DFT results

[DFT (r2SCAN)] CaP2Zn2 in P-3m1: volume = 18.9 Å³ per atom; vs experimental value: volume 19.31 Å³/atom (diffraction)